the (001) ZrPdGe surface (Pnma, No. 62) (15.4 Å film) was studied in r2SCAN meta-GGA, where its surface energy equals 2.2 J/m². Within HSE06+D3, a sheet of MgI₂ (R3̄m, No. 166) (1 layer) is found to have a theoretical smallest direct gap of 5.081 eV and a hole mass (harmonic mean over directions) of 0.602 m_e. The v_{Al}⁰ defect (site 2 of 4) in Sc₂GaAl₅N₈ (Cm, No. 8) (64-atom cell) was studied in DFT (PBEsol), where its net spin moment of the cell equals 3 μB and its largest spin moment on one atom equals 0.533 μB. Experimentally, undoped CdAl2S4 (tetragonal, I-4) has a band gap of 4.2 eV (approximate). The Zn_{Al} defect (site 2 of 2) in thiogallate-type CdAl₂S₄ (1 in 10) was studied in WC, where its theoretical widest gap near the Fermi level equals 2.461 eV and its theoretical gap between filled and empty levels equals 0.000 eV. the (110) TiRuPtAl surface (P4mm, No. 99) (11.1 Å film) was studied in DFT (PBEsol), where its density of states within about 0.2 eV of the Fermi level equals 0.387 states/eV per atom. Within OFR2, the Cd_{Ti} defect in L12 TiPt₃ (1 in 8) (remark: doubtful: it includes the strain energy of another functional's geometry) is found to have a substitution energy of 1.6 eV. MoRu₄Al₃ (I4/mmm, No. 139) was studied in MACE-MPA-0 (machine-learned potential), where its elastic constant C44 equals 128.0 GPa, its Poisson's ratio (Hill average) equals 0.282, its longitudinal speed of sound in a polycrystal equals 7.006 km/s, its transverse speed of sound in a polycrystal equals 3.860 km/s and its elastic Debye temperature equals 531.4 K. RbSrCl₃ (P4/mbm, No. 127) was studied in HSE06 hybrid DFT, where its volume equals 35 Å³ per atom. the (100) CaLa₂O₂ surface (I4/mmm, No. 139) (8.2 Å film) was studied in HSE06 hybrid DFT, where its theoretical band gap equals 0.0 eV. When KNi2Se2 (I4/mmm) is measured, the band gap is 0 eV (a metal, no gap). Within HSE06 hybrid DFT, KNi₂Se₂ (I4/mmm, No. 139) (remark: doubtful: it relaxed to a cell whose proportions differ from the given one's by over 8%) is found to have a theoretical band gap of 0.0 eV. Within PET-MAD-S 1.6 (machine-learned potential), Al₆AsSb₅ (C2, No. 5) is found to have a shear modulus (Hill average) of 29.13 GPa, a Young's modulus (Hill average) of 73.87 GPa, a Poisson's ratio (Hill average) of 0.268, a Vickers hardness (empirical estimate) of 4.399 GPa, a longitudinal speed of sound in a polycrystal of 4.718 km/s and a transverse speed of sound in a polycrystal of 2.657 km/s. The Ag_{Au} defect (site 3 of 4) in Au₄Ga₃Sb₃ (P3m1, No. 156) (1 in 12) was studied in r2SCAN meta-GGA, where its density of states within about 0.4 eV of the Fermi level equals 0.346 states/eV per atom. Within DFT (PBEsol), AgBO2 (I-42d) is found to have a lowest optical phonon at the zone centre (negative if imaginary) of 105.4 cm⁻¹. The (100) surface of LaCu2GaGe (P4/nmm) (4.2 Å film) was studied in r2SCAN meta-GGA, where its mean distance to the nearest neighbour equals 2.529 Å, its distance between the film's outermost nuclei equals 2.264 Å and its shortest distance between two atoms equals 2.375 Å. Within WC, CrRh₃ (Pm3̄m, No. 221) is found to have a net moment of 0.3 μB per atom. Experiment gives undoped ZnO (hexagonal) a band gap of 3.2 eV (300 K, direct). Within DFT (PBEsol), the Si_{Zn} defect in B1 ZnO (1 in 16) (remark: doubtful: the moment doesn't fit the electron count, so bands are partly filled on this k-mesh) is found to have a theoretical widest gap near the Fermi level of 0.414 eV and a theoretical gap between filled and empty levels of 0.000 eV.